DFT results

r2SCAN meta-GGA gives tetragonal BeMnTe2 (space group I-42d, #122) (at the lattice parameters of BeZnTe2) a largest local magnetic moment (spin contribution) of 4.374 μ_B.

DFT-LDA gives tetragonal Ba2VInAl2S8 (space group P-42m, #111) (at the lattice parameters of Sr2VInAl2S8) a largest local magnetic moment (spin contribution) of 1.727 μ_B.

HSEsol predicts that monoclinic Cr3AgSe8 (space group C2/m, #12) (FM) has a largest local magnetic moment (spin contribution) of 3.215 μ_B.

DFT (PBEsol) gives SrCuF4 (space group I4/mcm) a largest local magnetic moment (spin contribution) of 0.692 μ_B.

DFT-LDA gives cubic YFe4Cu3O12 (space group Im-3, #204) (moments at tetrahedral angles) a largest local magnetic moment (spin contribution) of 1.357 μ_B and a total energy with respect to the ferromagnetically initialised state of 36.16 meV per Fe atom.

vdW-DF-cx gives HfZrMoTiO8 (space group P222) (+1.6% uniaxial strain along [010]) a largest local magnetic moment (spin contribution) of 1.472 μ_B.

HSEsol predicts that tetragonal CrZn (space group P4/nmm, #129) (udud magnetic order) has a largest local magnetic moment (spin contribution) of 1.308 μ_B.

HSE06 hybrid DFT predicts that tetragonal Sr2NiSO6 (space group I4/m, #87) has a largest local magnetic moment (spin contribution) of 1.771 μ_B.

HSE06 hybrid DFT gives Mo3Fe (space group Pm-3n) (on the lattice of V3Fe) a largest local magnetic moment (spin contribution) of 2.590 μ_B, a Poisson's ratio (Voigt–Reuss–Hill average) of 0.344, a longitudinal wave speed c_L in a polycrystal of 8.062 km/s, an isotropic aggregate V_S of 3.926 km/s and a Debye temperature from elastic constants of 573.4 K.

HSE06 hybrid DFT predicts that trigonal NiTe2O6F2 (space group P-3, #147) (at the lattice parameters of PtTe2O6F2) has a largest local magnetic moment (spin contribution) of 1.725 μ_B.

DFT (PBEsol) gives TlNiAlF6 (space group P312) (+3.6% biaxial strain in the (0001) plane, other dimensions held) a largest local magnetic moment (spin contribution) of 1.657 μ_B, a strain energy per atom of 15.37 meV per atom and a direction-averaged in-plane stress σ_ip (positive for tension) of 4.357 GPa.

r2SCAN-L gives cubic Cr4SnS8 (space group F-43m, #216) (↑↑↓↓ spin order) a largest local magnetic moment (spin contribution) of 2.753 μ_B and an E − E(FM start) of 9.550 meV per Cr atom.

HSE06 hybrid DFT predicts that tetragonal ScVNO (space group P4/mmm, #123) (at the lattice parameters of LuVNO) has a largest local magnetic moment (spin contribution) of 2.517 μ_B.

r2SCAN meta-GGA predicts that Rb4NiMn2O6 (space group C2/m) has a largest local magnetic moment (spin contribution) of 3.590 μ_B.

DFT (PBEsol) gives monoclinic CsTiSe2 (space group C2/c, #15) a largest local magnetic moment (spin contribution) of 0.814 μ_B.

In the lab, MnO (R-3m) shows an ordered moment of 4.61 μB (for Mn, 2 K, neutron powder diffraction). HSE06 hybrid DFT predicts that MnO (space group R-3m) has a largest local magnetic moment (spin contribution) of 4.509 μ_B.

r2SCAN meta-GGA gives tetragonal NiNb2O6 (space group P4_2/mnm, #136) a largest local magnetic moment (spin contribution) of 1.659 μ_B and a relative energy E_rel (reference: Cmmm ordering) of -35.67 meV per atom.

r2SCAN meta-GGA gives H4FeO2Br2 (space group C2/m) (spins parallel) a largest local magnetic moment (spin contribution) of 3.627 μ_B.

DFT-LDA gives cubic K2RuI6 (space group Fm-3m, #225) a largest local magnetic moment (spin contribution) of 1.248 μ_B.

Experimentally, BaFeO2.5 (monoclinic vacancy-ordered perovskite, P21/c) has an ordered moment of 3.8 μB (for Fe, 300 K, neutron powder diffraction). HSE06 hybrid DFT gives tetragonal Ba2Fe2O5 (space group P4/mmm, #123) (udud magnetic order) a largest local magnetic moment (spin contribution) of 3.788 μ_B.

PBEsol+SOC predicts that tetragonal CaNiO2 (space group P4/mmm, #123) (under 4 GPa pressure) (remark: doubtful) has a largest local magnetic moment (spin contribution) of 0.349 μ_B.

B3LYP gives trigonal RbMgCrCl6 (space group P312, #149) (opposite spins on successive (0001) layers) a largest local magnetic moment (spin contribution) of 2.916 μ_B.

When Rb2MnCl4 (I4/mmm) is measured, the ordered moment is 4.4 μB (tetragonal, for Mn, 4.2 K). DFT (PBEsol) predicts that tetragonal Rb2MnCl4 (space group I4/mmm, #139) has a largest local magnetic moment (spin contribution) of 4.424 μ_B, a MCA energy (positive for easy-axis anisotropy) of -0.004 meV per atom, a K_u of -0.024 MJ/m³ and an orbital moment of the most magnetic element of 0.002 μ_B.

r2SCAN meta-GGA predicts that tetragonal Ba2FeTaO6 (space group P4/mmm, #123) (remark: not the ground state; doubtful: the k-mesh, or the interpolation on it, may be too coarse) has a largest local magnetic moment (spin contribution) of 3.980 μ_B.